Calculated properties

Within PBE+D4, alpha-CuInSe2(110) surface (4.2-Å-thick slab) (remark: doubtful: it includes the strain energy of another functional's geometry) is found to have a specific surface energy of 0.49 J/m^2.
InP was studied in CHGNet 0.3.0 (machine-learned potential), where its B_0 equals 44 GPa. In the lab, it shows a bulk modulus of 71.1 GPa.
AlLuO3(11-20) surface (R3c) (7.9-Å-thick slab) was studied in PBE+D4, where its electron affinity (EA) equals 2.54 eV.
An arsenic substitutional on sulfur (site 1 of 2) in HgS (P6_3mc) (1-in-16 doping, with +0.75% equibiaxial strain parallel to (0001)) was studied in DFT-PBEsol, where its lattice constant a equals 4.196 Å, its c-axis length equals 13.59 Å, its mean dopant-site bond length (CN = 4) equals 2.552 Å and its change in average atomic volume equals 0.606 %.
Within DFT (LDA), a neutral vacancy on the gallium sublattice (site 1 of 2) in AlGa2P3 (P3m1) (24-atom simulation cell) (remark: doubtful) is found to have a net spin magnetisation per cell of 0.000 μB and a maximum local spin moment of 0.000 μB.
A 2D sheet of BiCl4Na (C2/m) (1 layer thick) was studied in DFT (r2SCAN), where its electron affinity (EA) equals 4.67 eV.
AlGa3In2P6 (Pm) was studied in GFN1-xTB (tight binding), where its B_0 equals 72 GPa.
Within DFT-PBE, neutral interstitial nitrogen in Ir2Si2Y (I4/mmm) (supercell size: 25 atoms, reference: pure elements) (remark: doubtful: it includes the strain energy of another functional's geometry) is found to have a formation enthalpy of 0.03 eV.
Within DFT-PBEsol, In12P6As3BiSb2 (P1) is found to have a heat of formation of -0.12 eV atom⁻¹.
Within PET-OMat-S (machine-learned potential), θ-Al2O3 (C2/m) is found to have a V/N of 9.6 A^3/atom. As measured, it has a volume of 9.37 Å³/atom (diffraction).
The (10-10) surface of MoAl5 (P6322) (8.5 Å film) was studied in DFT-PBE, where its WF equals 4.10 eV.
Within DFT-PBEsol, GeSc2Te4 (I-4m2) is found to have a heat of formation of -0.82 eV atom⁻¹.